Computed values

GGA-PBEsol predicts that Au2CuAl4 [C2/m] (at 1 GPa) has a lattice constant a of 11.86 Å, a lattice constant b of 3.928 Å, a lattice constant c of 5.343 Å, a density of 8.102 g/cm³, a mean distance to the nearest neighbour of 2.493 Å and a mean distance from the Al site to its first shell of neighbours of 2.785 Å.

r²SCAN predicts that Cd5S2SeTe2 [I4mm, No. 107] (at 2 GPa) has a lattice constant a of 4.045 Å, a lattice constant c of 28.81 Å, a density of 6.768 g/cm³, a mean distance to the nearest neighbour of 2.727 Å and a mean distance from the Cd site to its 6 nearest neighbours of 2.872 Å.

HSE gives NbRb2SeCl5 [I4mm, No. 107] a lattice constant a of 7.244 Å, a lattice constant c of 10.50 Å, a density of 3.136 g/cm³ and a mean distance to the nearest neighbour of 2.675 Å.

GGA-PBEsol predicts that CuLuO2 [P63/mmc, No. 194] has a lattice constant a of 3.422 Å, a lattice constant c of 11.35 Å, a density of 7.808 g/cm³ and a mean distance to the nearest neighbour of 1.915 Å.

Measurements on Ta2Ba4O9 (P63/m) at ambient pressure find a = 6.189, c = 16.128 Å (diffraction). r²SCAN predicts that 6H-Ta2Ba4O9 [P63/m, No. 176] (at 12 GPa) has a lattice constant a of 5.945 Å, a lattice constant c of 15.55 Å, a density of 7.362 g/cm³, a mean distance to the nearest neighbour of 2.106 Å, a shortest distance from O to its first shell of neighbours of 1.871 Å and a longest distance from O to its first shell of neighbours of 2.117 Å.

r²SCAN predicts that Cr2NiScO6 [R3, No. 146] has a lattice constant a of 5.058 Å, a lattice constant c of 13.53 Å, a density of 5.047 g/cm³, a mean distance to the nearest neighbour of 1.944 Å, a shortest distance from Sc to its first shell of neighbours of 2.028 Å and a longest distance from Sc to its first shell of neighbours of 2.213 Å.

GGA-PBEsol gives In5Ru4Fe [P4/mmm, No. 123] (at 10 GPa) a lattice constant a of 3.140 Å, a lattice constant c of 15.46 Å, a density of 11.27 g/cm³, a mean distance to the nearest neighbour of 2.697 Å, a shortest distance from In to its first shell of neighbours of 2.673 Å and a longest distance from In to its first shell of neighbours of 3.140 Å.

r2SCAN+D3(BJ) gives Au2ClF3 [C2, No. 5] a lattice constant a of 6.089 Å, a lattice constant b of 6.385 Å, a lattice constant c of 5.352 Å, a density of 7.820 g/cm³, a mean distance to the nearest neighbour of 2.134 Å and a β of the conventional cell of 96.95 °.